Simulation summary

Within rev-vdW-DF2, GaAl$_{5}$P$_{6}$ (No. 21) is found to have a volume of 20.8 Å³/atom.

Within OFR2, In$_{7}$SnPb (No. 149) is found to have a volume of 26.3 Å³/atom.

Within DFT (PBEsol), ZnGa$_{2}$Se$_{3}$S (No. 8) is found to have a longitudinal speed of sound in a polycrystal of 4.064 km/s, a transverse speed of sound in a polycrystal of 2.333 km/s and an elastic Debye temperature of 272.9 K.

TaMoIr2 (Cmmm) was studied in AM05, where its density of states within about 0.2 eV of the Fermi level equals 0.746 states/eV per atom and its mean Fermi velocity equals 5.279 10⁵ m/s.

Mg2Pd2Sn (Immm) was studied in PET-OMat-S (machine-learned potential), where its energy of formation equals -0.54 eV/atom.

Within r2SCAN meta-GGA, In$_{6}$NP$_{2}$As$_{3}$ (No. 156) ((0001) biaxial strain, ε = -1%) is found to have a lattice constant a of 4.106 Å, a lattice constant c of 20.50 Å, a density of 5.490 g/cm³, a mean distance to the nearest neighbour of 2.479 Å, a shortest distance from In to its first shell of neighbours of 2.166 Å and a longest distance from In to its first shell of neighbours of 2.631 Å.

Within r2SCANh, ScInN2 (P3m1) (-1.5% uniaxial strain along [1-100]) is found to have a calculated smallest direct gap of 2.357 eV.

Hf$_{2}$ZrNbN$_{4}$ (No. 47) was studied in DFT (PBEsol), where its density of states within about 0.2 eV of the Fermi level equals 0.327 states/eV per atom.

Within PET-MAD-S 1.6+D3(BJ) (machine-learned potential), Bi$_{3}$InS$_{6}$ (No. 160) ((0001) biaxial strain, ε = +1.5%) (remark: without LO-TO splitting) is found to have a top optical phonon of 271 cm-1.

Within r2SCAN meta-GGA, Mg2Zn3Te5 (Imm2) is found to have a density of 4.793 g/cm³, a mean distance to the nearest neighbour of 2.677 Å, a lattice constant a of 4.412 Å, a lattice constant b of 22.22 Å, a lattice constant c of 6.238 Å and a mean distance from the Te site to its 4 nearest neighbours of 2.710 Å.

When unstrained WO2 (P21/c) is measured, the volume is 11.09 Å³/atom (diffraction). rutile-type WO$_{2}$ ((100) biaxial strain, ε = +0.5%) was studied in DFT (PBEsol), where its volume equals 11.0 Å³/atom.

Within r2SCAN meta-GGA, Mo3WN4 (P-6m2) is found to have a density of states within about 0.2 eV of the Fermi level of 0.505 states/eV per atom.

Within mBJ, Al$_{6}$As$_{5}$Sb (No. 21) (remark: doubtful) is found to have a mean electron mass of 0.29 m_e.

When unstrained WS2 (R3m) is measured, the volume is 17.74 Å³/atom (diffraction). rhombohedral WS$_{2}$ (under uniaxial strain of +1.2% in the [1-100] direction) was studied in rev-vdW-DF2, where its volume equals 18.1 Å³/atom.

Within PBEsol+D3(BJ), Cu$_{2}$POF$_{5}$ (No. 44) (remark: doubtful) is found to have a hole mass (harmonic mean over directions) of 4.308 m_e.

Within HSE06 hybrid DFT, ordered NbMo$_{0.5}$W$_{0.5}$ (No. 40) is found to have a volume of 16.9 Å³/atom.

Within DFT (PBEsol), AlNaCs2Cl6 (Fm-3m) is found to have a lowest optical phonon at the zone centre (negative if imaginary) of 52.19 cm⁻¹, a mean lattice thermal conductivity at 300 K of 0.660 W/(m K) and a mean lattice thermal conductivity at 300 K with a single isotope of each element of 0.662 W/(m K).

CaRhP (No. 194) was studied in PET-OMat-S (machine-learned potential), where its volume equals 19.8 Å³/atom.

Within r2SCAN meta-GGA, TiRh$_{2}$Al (No. 139) is found to have an energy of formation of -1.08 eV/atom.

Ba$_{2}$SrMn$_{2}$O$_{8}$ (No. 166) was studied in HSE06 hybrid DFT, where its calculated band gap equals 3.40 eV.

CoCu2In2 (P3m1) (at 8 GPa) was studied in HSE06 hybrid DFT (remark: doubtful), where its volume equals 15.8 Å³/atom.

Within rVV10, Sn2PtSSe5 (P3m1) (at 4 GPa) (remark: without LO-TO splitting) is found to have a top optical phonon of 286 cm-1.

Within DFT (PBEsol), SrZn$_{2}$Al$_{2}$ (No. 123) is found to have an energy of formation of -0.26 eV/atom.

Within HSE06 hybrid DFT, L10 IrMn (P4/mmm) (+3.6% shear strain between [110] and [001]) is found to have a net moment of 0.00 μB/atom.